Simulation summary

crystal; space group; system; observed; functional; volume [Å³/atom]
CGeSi2; #115; -; -; TM; 14.8
C5H3ClN2O2; #1; at 4 GPa; C5H3ClN2O2 (P1) at ambient pressure: volume = 11.50 Å³/atom (100 K, diffraction); LDA; 8.9